{"compound": "CuNa₅Sb₂", "space_group": "R3̄m", "method": "r²SCAN", "shear modulus [GPa]": 8, "Young's modulus [GPa]": 21}
{"compound": "HgGaAlGeAs4", "space_group": "P-421m", "system": "(100) surface", "method": "r²SCAN", "surface energy [J/m2]": 0.63}
{"compound": "zinc-blende ZnS", "space_group": "F-43m", "system": "temperature: 300", "lab value": "thermal conductivity 0.264 W/(cm K) (zincblende, 273 K)", "method": "r2SCAN+rVV10", "lattice thermal conductivity in its best direction at 300 K by the Boltzmann equation in r2SCAN [W/(m K)]": 38.64, "mean lattice thermal conductivity with one isotope of each element at 300 K by the Boltzmann equation in r2SCAN [W/(m K)]": 44.46, "share of the heat-carrying phonons' scattering that is by four-phonon collisions at 300 K by the Boltzmann equation in r2SCAN [%]": 20.4, "free path beyond which half of the heat is carried at 300 K by the Boltzmann equation in r2SCAN [nm]": 303.4, "lattice thermal conductivity along a at 300 K by the Boltzmann equation in r2SCAN [W/(m K)]": 38.64, "lattice thermal conductivity along b at 300 K by the Boltzmann equation in r2SCAN [W/(m K)]": 38.64}
{"compound": "alpha-B₃LaO₆", "system": "temperature: 300", "method": "HSE", "lattice thermal conductivity along c at 300 K by the Boltzmann equation in HSE06 [W/(m K)]": 2.78}
{"compound": "AgB₄Ba₄Li₂NaS₁₂", "space_group": "P2₁", "method": "r²SCAN", "formation energy [eV/atom]": -1.37}
{"compound": "Ga₂O₅Si", "space_group": "P1̄", "system": "temperature: 600", "method": "r²SCAN", "lattice thermal conductivity along c at 600 K by the Boltzmann equation in r2SCAN [W/(m K)]": 4.33}
{"compound": "Ag₂SiTe₄Zn", "space_group": "I4̄", "system": "temperature: 300, bands: hse06, carriers: electrons, doping: 19", "method": "AMSET without the carriers' screening of phonons (r2SCAN's bands fitted to HSE06's, with spin-orbit coupling)", "Seebeck coefficient with 10¹⁹ electrons per cm³ at 300 K by AMSET [μV/K]": -101, "peak power factor with electrons at 300 K by AMSET [μW/(cm K²)]": 5.1, "peak power factor with electrons at 300 K by AMSET along the best axis [μW/(cm K²)]": 5.4, "ratio of the best axis's peak power factor with electrons at 300 K by AMSET to the worst axis's at that doping": 1.3, "peak figure of merit with electrons at 300 K for an assumed lattice": 0.14}
{"compound": "β-NaFeO2-type MgN₂Si", "lab value": "linear thermal expansion coefficient 3.82 10⁻⁶/K (polycrystal, 300 K)", "method": "fully quasi-harmonic phonons in HSE06 (with r2SCAN's k-mesh correction)", "mean linear thermal expansion at 300 K in the full quasi-harmonic approximation by HSE06 [10⁻⁶/K]": 3.9}
{"compound": "Al₆Ba₂SnTe₁₂", "space_group": "P4/n", "method": "r²SCAN", "shear modulus [GPa]": 14, "Young's modulus [GPa]": 35}
{"compound": "Hf₄Pt₅S₂₀Sn", "space_group": "P2/m", "method": "r2SCAN+rVV10", "formation energy [eV/atom]": -0.99}
{"compound": "CMgS₂Y₂", "space_group": "P3̄m1", "system": "wavelength: 850, thickness: 600, diameter: 5, bias: 1.2, gap: HSE06, bands: hse06", "method": "HSE06, with r2SCAN's spin-orbit correction", "calculated band gap in the photodiode [eV]": 1.18}
{"compound": "NSi", "space_group": "Pbca", "lab value": "NSi (phase not stated): density 3.17 g/cm³ (silicocyanogen, (Si2N2)x)", "method": "r2SCANh", "calculated least direct gap [eV]": 3.33, "density [g/cm³]": 2.98, "energy above competing phases [meV/atom]": 160}
{"compound": "NH4In4I5", "space_group": "P-4", "method": "r²SCAN", "volume [Å³/atom]": 28.0}
{"compound": "AsIMgZn", "space_group": "R3̄m", "method": "HSE", "calculated band gap [eV]": 1.56}
{"compound": "Na2Pd5P3", "space_group": "C2/c", "system": "(201) surface", "method": "r²SCAN", "surface energy [J/m2]": 0.73}
{"compound": "SScSe₂", "space_group": "Cmcm", "method": "r2SCAN+rVV10", "shear modulus [GPa]": 32, "Young's modulus [GPa]": 81}